{"compound": "double perovskite Ba2LiOsO6", "observed": "a = 8.083 Å (90 K, time-of-flight neutron powder diffraction)", "method": "r²SCAN", "cell parameter a [Å]": 8.092}
{"compound": "H6NC2OCl", "space_group": "P21/m", "method": "HSE06+D3", "cell parameter a [Å]": 5.803, "b-axis length [Å]": 6.228, "lattice parameter c [Å]": 6.222}
{"compound": "orthorhombic CsBr3", "space_group": "Pnma", "system": "selenium replacing bromine (Se_{Br}) (4-fold site), 1 in 24", "method": "HSE06", "remark": "doubtful", "cell parameter a [Å]": 10.21, "lattice volume change on a per-atom basis [%]": 0.925}
{"compound": "TaIr4Al5", "space_group": "P4/mmm", "system": "Zr substituting for Ta, 1 in 4", "method": "r²SCAN", "cell parameter a [Å]": 2.960, "lattice parameter c [Å]": 16.14, "average of the 12 shortest interatomic distances from the doping site [Å]": 2.920, "lattice volume change on a per-atom basis [%]": 0.805}
{"compound": "orthorhombic NbRu2NiAl2", "space_group": "Amm2", "system": "gallium replacing aluminum (Ga_{Al}) (next to 4 Al, 2 Nb, 4 Ni and 4 Ru), 12.5% Ga", "method": "r²SCAN", "cell parameter a [Å]": 3.125, "b-axis length [Å]": 4.200, "lattice parameter c [Å]": 12.60, "average of the 14 shortest interatomic distances from the doping site [Å]": 2.783, "lattice volume change on a per-atom basis [%]": 0.086}
{"compound": "MoSi2-type Ti2Pd", "space_group": "I4/mmm", "system": "platinum replacing palladium (Pt_{Pd}), 5.56% Pt", "method": "r²SCAN", "cell parameter a [Å]": 3.104, "lattice parameter c [Å]": 9.919, "average of the 8 shortest interatomic distances from the doping site [Å]": 2.727, "lattice volume change on a per-atom basis [%]": -0.027}
{"compound": "MnCo4Ge6", "space_group": "I-42m", "method": "PBEsol", "cell parameter a [Å]": 6.042, "lattice parameter c [Å]": 8.541, "density [g/cm³]": 7.739, "average nearest-neighbor distance [Å]": 2.311, "closest atom–atom distance [Å]": 2.253}
{"compound": "monoclinic VSn2NbS8", "space_group": "P2/m", "system": "selenium replacing sulfur (Se_{S}) (site 2 of 4), 1 in 16", "method": "r2SCAN+D3(BJ)", "cell parameter a [Å]": 6.192, "b-axis length [Å]": 3.540, "lattice parameter c [Å]": 11.71, "average of the 3 shortest interatomic distances from the doping site [Å]": 2.626, "lattice volume change on a per-atom basis [%]": 1.433}